Calculated properties

Within DFT-r2SCAN, monoclinic LiAg in C2/m, No. 12 is found to have a formation energy per atom of -0.15 eV/atom.

Within r²SCAN+U, Ni7O8 in P2/m (remark: the magnetic order is undecided) is found to have a maximum local magnetic moment of 1.67 μ_B, a volume magnetization μ0M of 0.33 T, an absolute spin polarisation at the Fermi level of 100 % and a ferromagnetic stabilization energy relative to the lowest competing magnetic order of -53 meV per magnetic atom.

Within DFT-r2SCAN, orthorhombic BaBeNpN3 in Cmcm, No. 63 is found to have a cell volume per atom of 15.0 Å^3/atom.

RbMn2P2 in I4/mmm was studied in DFT-r2SCAN, where its maximum local magnetic moment equals 3.48 μ_B, its volume magnetization μ0M equals 0.00 T, its absolute spin polarisation at the Fermi level equals 0.0 % and its ferromagnetic stabilization energy relative to the lowest competing magnetic order equals -278 meV per magnetic atom.

Within DFT-r2SCAN, orthorhombic Co4Cr16O39 in Pmm2, No. 25 (remark: the magnetic order is undecided) is found to have a maximum local magnetic moment of 1.89 μ_B, a volume magnetization μ0M of 0.54 T, an absolute spin polarisation at the Fermi level of 100 % and a ferromagnetic stabilization energy relative to the lowest competing magnetic order of -22 meV per magnetic atom.

orthorhombic CuCl2 in Pnnm, No. 58 was studied in r²SCAN+rVV10, where its mass density equals 3.52 g cm⁻³, its energy above the lowest-energy combination of other phases equals 7 meV/atom and its atomisation energy per atom equals 3.05 eV/atom. Experimentally, CuCl2 (C2/m) has a density of 3386 kg/m³, or 3.386 g/cm³ (298 K) and a cohesive energy of 192.4 kcal/mol (298 K).

Within DFT-PBE, tetragonal Ti2ReB2 in P4/mbm, No. 127 is found to have a mass density of 8.99 g cm⁻³, an energy above the lowest-energy combination of other phases of -46 meV/atom, an atomisation energy per atom of 7.02 eV/atom and a DOS at EF of 0.23 per eV per atom.

Within DFT-r2SCAN, trigonal LiAlSiC2 in P3m1, No. 156 is found to have a cell volume per atom of 10.7 Å^3/atom.

cubic Rb2LiRhBr6 in Fm-3m, No. 225 was studied in DFT-HSE06, where its computed Eg equals 2.26 eV.

tetragonal CsFeO2 in P41212, No. 92 was studied in PBE+U, where its net magnetization equals 0.00 Bohr magnetons per atom.

rhombohedral KScS2 in R-3m, No. 166 was studied in DFT-r2SCAN, where its cell volume per atom equals 23.0 Å^3/atom. In the lab, it shows a volume of 22.76 Å³/atom (292 K, diffraction).

Within r²SCAN+rVV10, TlAuS in Cmcm is found to have a mass density of 9.21 g cm⁻³ and an atomisation energy per atom of 3.35 eV/atom.

rhombohedral Rh2Sb3P3 in R-3, No. 148 was studied in DFT-HSE06, where its computed direct band gap equals 0.21 eV.

tetragonal CsMnSbSe4 in I-4, No. 82 was studied in DFT-r2SCAN, where its formation energy per atom equals -0.72 eV/atom.

Within DFT-r2SCAN, monoclinic Mg(IO3)2 in P21, No. 4 is found to have a net magnetization of 0.00 Bohr magnetons per atom.

CoSc2CrO6 in R3 was studied in DFT-PBE, where its mass density equals 4.75 g cm⁻³, its energy above the lowest-energy combination of other phases equals 75 meV/atom and its atomisation energy per atom equals 6.07 eV/atom.

Within DFT-r2SCAN, orthorhombic Fe3CoP2 in Pmc21, No. 26 is found to have a maximum local magnetic moment of 2.59 μ_B, a volume magnetization μ0M of 0.94 T, an absolute spin polarisation at the Fermi level of 47 % and a ferromagnetic stabilization energy relative to the lowest competing magnetic order of 83 meV per magnetic atom.

Fe6ZnGa in Fm-3m (double counting: fixed, kelvin: 600) was studied in PBEsol+DMFT at 600 K with a fixed double counting, where its magnetic-ion character at the poorer band edge in DMFT, set to 0 if gapless or if a wide band determines the gap equals 0.0 %.

Within DFT-r2SCAN, PrLuO3 perovskite is found to have a cell volume per atom of 14.4 Å^3/atom.

Rb2PdBr4 in P4/mmm was studied in r²SCAN+rVV10, where its cell volume per atom equals 35.9 Å^3/atom.

Within DFT-r2SCAN, monoclinic RbKSn2 in Cc, No. 9 is found to have a net magnetization of 0.00 Bohr magnetons per atom.

tetragonal RbFeO2 in I-42d, No. 122 was studied in r²SCAN linear response, where its width of the magnon spectrum calculated by linear response equals 180 meV, its Curie-Weiss temperature from linear response equals -1482 K and its linear-response magnon speed equals 55.9 km/s.

monoclinic Cs2Hg3Te2O10 in C2/m, No. 12 was studied in DFT-r2SCAN, where its formation energy per atom equals -0.99 eV/atom.

zircon-type TiSiO4 (without spin polarization) was studied in DFT-PBE, where its formation energy per atom equals -2.76 eV/atom.